DFT results

| crystal | symmetry | system | method | remark | result | experiment |
|---|---|---|---|---|---|---|
| red lead | Pbam, No. 55 | +1.5% biaxial strain parallel to (100), zero out-of-plane strain | hybrid DFT (HSE06) | - | calculated Eg^dir 2.529 eV | - |
| LaLiNBr | R3m, No. 160 | - | r2SCAN0 | - | calculated Eg^dir 4.235 eV | - |
| rocksalt indium nitride | Fm-3m, No. 225 | - | hybrid DFT (HSE06) | doubtful | calculated Eg^dir 1.939 eV | InN (P63mc): band gap = 0.7 eV (300 K, direct) |
| TeO2 | Fdd2 | +3% shear strain between [100] and [010] | hybrid DFT (HSE06) | - | calculated Eg^dir 5.194 eV; strain energy per atom 5.004 meV/atom; τ_shear 3.281 GPa | unstrained TeO2 (alpha-TeO2 (paratellurite), P41212): smallest direct gap = 3.79 eV (powder, diffuse reflectance spectroscopy) |
| LuSbO4 | I41/a, No. 88 | at the lattice parameters of LaSbO4 | hybrid DFT (HSE06) | - | calculated Eg^dir 3.632 eV | - |
| Cu4Mg2SiGeS8 | Pm | - | r2SCAN+rVV10 | - | calculated Eg^dir 1.529 eV | - |
| ordered Mg0.25Cd0.75Te | Pmm2, No. 25 | strained +2.4% in shear between [001] and [010] | hybrid DFT (HSE06) | - | calculated Eg^dir 1.850 eV; strain energy per atom 1.248 meV/atom; τ_shear 0.477 GPa | - |
| SnTiO3 | P21/m | -1.2% biaxial strain in the (010) plane | DSH | - | calculated Eg^dir 3.589 eV | - |
| ZnBa2O3 | Cmc21, No. 36 | - | rev-vdW-DF2 | - | calculated Eg^dir 2.018 eV | - |
| magnesium oxide | Pm-3m, No. 221 | - | DFT (r2SCAN) | - | calculated Eg^dir 4.545 eV | MgO (Fm-3m): band gap = 7.8 eV (direct) |
| ordered Mg0.25Zn0.75Se0.75Te0.25 | Amm2, No. 38 | +3% biaxial strain parallel to (001), zero out-of-plane strain | DD-r2SCANH | - | calculated Eg^dir 2.465 eV | - |
| CaZn3O4 | R-3m | - | DFT (PBEsol) | - | calculated Eg^dir 1.637 eV | - |
| BiCaKI6 | P312, No. 149 | +1.6% biaxial strain parallel to (0001), zero out-of-plane strain | DD-RSH-CAM | - | calculated Eg^dir 4.615 eV | - |
| silica | P21/c, No. 14 | +1.5% biaxial strain parallel to (100), zero out-of-plane strain | DFT (PBEsol) | - | calculated Eg^dir 5.535 eV | unstrained SiO2 (P42/mnm): optical gap = 8.75 eV (single crystal, 290 K, optical absorption threshold) |
| calcium pyroantimonate | C2/m, No. 12 | - | HISS | - | calculated Eg^dir 5.531 eV | - |
| SrBa2SO6 | Fm-3m, No. 225 | pressurized to 4.5 GPa | TASK | - | calculated Eg^dir 5.468 eV | - |
| orthorhombic zinc germanium nitride | - | uniaxially strained by +1% along [100] | hybrid DFT (HSE06) | - | calculated Eg^dir 3.261 eV | ZnGeN2 (Pna21): band gap = 3.4 eV (vapor-liquid-solid grown, photoluminescence) |
| Al2Se5 | I4/m, No. 87 | uniaxially strained by -1% along [100] | evGW0@r2SCAN | - | calculated Eg^dir 2.927 eV | - |
| yttrium pyrogermanate | C2/m, No. 12 | +2% isotropic strain within the (001) plane | DD-RSH-CAM | - | calculated Eg^dir 7.761 eV | - |
| In2SrBa2AsP3 | Cm, No. 8 | - | r2SCAN50+SOC | - | calculated Eg^dir 3.015 eV | - |
| CdHg2Zn2Se5 | R3m | +3.6% biaxial strain in the (0001) plane, other dimensions held | r2SCAN+D4 | - | calculated Eg^dir 0.221 eV | - |
| shirokshinite (K0.5Na0.5MgSi2O5F) | - | uniaxially strained by -4.5% along [100] | TASK | - | calculated Eg^dir 8.382 eV | - |
| Na4H2ClBr | P2/m, No. 10 | pressurized to 6 GPa | DFT (PBEsol) | - | calculated Eg^dir 3.976 eV | - |
| lanthanum oxyorthosilicate | I41/amd, No. 141 | - | evGW@r2SCAN | - | calculated Eg^dir 4.968 eV | - |